PuB2C (R-3m): calculated and measured properties

Lattice constant a
- calculated, DFT (PBEsol): 6.528 Å
- measured: 6.509 Å (ThB2C-type rhombohedral, single crystal, 295 K, hexagonal setting, single-crystal X-ray diffraction)